DFT results

| formula | space group | case | method | remark | result | measured |
|---|---|---|---|---|---|---|
| K₃ThF₇ | Cm | - | DFT (r2SCAN) | - | calculated density 3.70 g/cm³; energy above the lowest-energy combination of other phases 31 meV atom⁻¹; cohesive energy (E_coh) 5.00 eV per atom | - |
| Cu₂BeGeS₄ | I4̄2m | - | DFT (r2SCAN) | - | calculated density 4.08 g/cm³; energy above the lowest-energy combination of other phases 26 meV atom⁻¹; cohesive energy (E_coh) 4.00 eV per atom | - |
| Mg₂GaAsN₄ | Pmn2₁ | - | DFT (r2SCAN) | - | κ_ph,a (300 K, r2SCAN BTE) 66.70 W/mK; κ_ph(300 K) parallel to b from the Peierls–Boltzmann equation at the r²SCAN level 45.63 W/mK; c-axis lattice thermal conductivity at 300 K from the Boltzmann transport equation with r2SCAN 65.03 W/mK; phonon MFP at 50% of cumulative κ_L at 300 K from the Boltzmann transport equation with r2SCAN 280.6 nm; isotopically pure average lattice thermal conductivity at 300 K (r2SCAN, BTE) 61.29 W/mK; four-phonon contribution to the total scattering rate of heat-carrying phonons at 300 K (BTE, r2SCAN) 2.2 % | - |
| Hf₃O | R3̄c | (0001) facet | DFT (PBEsol) | - | surface energy σ 2.0 J m-2 | - |
| LaPt2B | P6222 | (11-20) surface | DFT (r2SCAN) | - | surface energy σ 1.3 J m-2 | - |
| Sn₃WO₆ | R3̄ | - | DFT (r2SCAN) | - | electronic dielectric constant 9.63; minimum optical vibrational frequency -113 1/cm; highest zone-centre phonon wavenumber with the longitudinal-optical (LO) correction 748 1/cm | - |
| Ta₂GeC | P6₃/mmc | - | DFT (r2SCAN) | - | B_0 225 GPa | - |
| Mg₂GeSiN₄ | Pmn2₁ | - | DFT (r2SCAN) | - | calculated density 3.83 g/cm³; energy above the lowest-energy combination of other phases 55 meV atom⁻¹; cohesive energy (E_coh) 4.89 eV per atom | - |
| Bi3WO7 | C2 | - | r²SCAN+U | - | heat of formation -1.6 eV per atom | - |
| tetragonal AGS | - | - | DFT (r2SCAN) | - | κ_ph,a (300 K, r2SCAN BTE) 1.10 W/mK; κ_ph(300 K) parallel to b from the Peierls–Boltzmann equation at the r²SCAN level 1.10 W/mK; c-axis lattice thermal conductivity at 300 K from the Boltzmann transport equation with r2SCAN 0.92 W/mK; phonon MFP at 50% of cumulative κ_L at 300 K from the Boltzmann transport equation with r2SCAN 12.6 nm; isotopically pure average lattice thermal conductivity at 300 K (r2SCAN, BTE) 1.04 W/mK; four-phonon contribution to the total scattering rate of heat-carrying phonons at 300 K (BTE, r2SCAN) 31.9 % | thermal conductivity = 1.5 W/(m K) (in the basal plane, 293 K), thermal conductivity = 1.4 W/(m K) (along c, 300 K) |
| BaZn(BO₃)F | P6̄ | - | r²SCAN, of the electrons alone, at long wavelengths | - | optical anisotropy Δn 0.045; index of refraction (n) 1.703 | - |
| Sc₇Si₂Te₂ | Imm2 | - | PBEsol, at 300 K with vibrations | - | V(300 K) from PBEsol including phonons 21.63 Å^3/atom | - |
| rubidium polyphosphate | Pnma | - | hybrid DFT (HSE06) | - | calculated bandgap 6.8 eV | - |
| In₂TeS₄ | C2/m | carriers: both | HSE06 with spin-orbit coupling where it matters, at 300 K | - | n-type DOS effective mass m_d* at the HSE06 level 0.28 m₀; hole density-of-states effective mass (HSE06) 2.25 m₀ | - |
| Cu₂HgO₄ | I4₁/a | - | r²SCAN+U | - | average volume per atom 11 Å^3/atom | - |
| GaRh2V3O12 | P-1 | - | r²SCAN+U | - | magnetic moment per atom 0.0 μ_B/atom | - |
| Sc₃AsS₂ | Immm | (103) facet | DFT (r2SCAN) | - | surface energy σ 0.7 J m-2 | - |
| Na4CdP2 | R-3m | - | an independent-particle absorption spectrum (r²SCAN, shifted to HSE06's gap) | - | calculated energy of the absorption threshold above the fundamental gap 0.52 eV | - |
| HfCuGe₂ | P4/nmm | - | the Boltzmann equation for a metal (r²SCAN, scaled by Ziman's formula, with PBEsol's spin-orbit correction) | - | Ziman resistivity ρ_e-ph at T = 77 K (r²SCAN plus SOC correction, if any) 3.36 uOhm cm | - |
| PrNdTe | I4/mmm | - | r²SCAN+rVV10 | - | average volume per atom 30 Å^3/atom | - |
| Mg₂CdS₃ | Cc | temperature: 300 | hybrid DFT (HSE06) | - | κ_L,c (300 K, BTE, HSE06) 9.27 W/mK | - |
| germanium(II) telluride | Pnma | - | r²SCAN+D4 | - | highest directional κ_L at 300 K (r2SCAN+vdW) 6.0 W/mK | - |
| BaAu₂Sn₂ | P4/nmm | - | r²SCAN+rVV10, from the Fermi surface | - | ⟨ω_p⟩ 4.99 eV | - |
| HgZnSn₂As₄ | I4̄ | temperature: 300, mass of: Hg, mass: 112.4 | Boltzmann equation in r²SCAN+rVV10, with Hg's mass set to 112.4 | without scattering by electrons | average lattice thermal conductivity at 300 K (BTE, r2SCAN) with the atomic mass of one element changed 5.25 W/mK; largest eigenvalue of κ_lat (r2SCAN, phonon BTE, T = 300 K, one element's mass altered) 5.39 W/mK; lowest directional κ_L at 300 K (r2SCAN, phonon BTE, mass of one element altered) 4.97 W/mK; ratio of maximum to minimum directional lattice thermal conductivity at 300 K from the Boltzmann transport equation with r2SCAN and an altered atomic mass for one element 1.09; direction-averaged κ_L at 300 K without isotope scattering (r2SCAN phonon BTE, modified atomic mass for one element) 5.29 W/mK; lattice thermal conductivity along the a axis at 300 K from the Boltzmann transport equation in r2SCAN with the atomic mass of one element changed 5.39 W/mK | - |
| Zr2AlSi | Amm2 | - | DFT (r2SCAN) | - | B_0 129 GPa | - |
| c-trihafnium tetranitride | - | - | derived from AMSET without the carriers' screening of phonons (r²SCAN's bands fitted to HSE06's, with spin-orbit coupling), and from the phonons' Boltzmann equation (r²SCAN) | - | maximum n-type thermoelectric figure of merit at 600 K (κ_L scaled from 300 K) 0.125 | - |
| Zr₄Cu₃ | I4/mmm | (105) facet | DFT (r2SCAN) | - | electron work function 4.0 eV | - |
| InHf3N2 | P63/mmc | - | DFT (r2SCAN) | - | calculated density 12.53 g/cm³; energy above the lowest-energy combination of other phases 27 meV atom⁻¹; cohesive energy (E_coh) 6.55 eV per atom; density of states at the Fermi level 0.39 per eV per atom | - |
| G-phase MnAl₁₂ | - | - | r²SCAN, with independent particles | - | film extinction coefficient at 193 nm 2.42; real part of the film's complex refractive index at 193 nm 0.39; thickness giving an optical density (OD) of 3 at a wavelength of 193 nm 49 nm | - |
| calcium subnitride | R3̄m | - | optB86b-vdW | - | average volume per atom 23 Å^3/atom | volume = 24.02 Å³/atom (298 K, diffraction) |
| Gd2SiI2 | P-3m1 | - | DFT (r2SCAN) | - | calculated bandgap 0.3 eV | - |
| Ga8BiAs7 | F-43m | - | r²SCAN+rVV10 | - | heat of formation -0.3 eV per atom | - |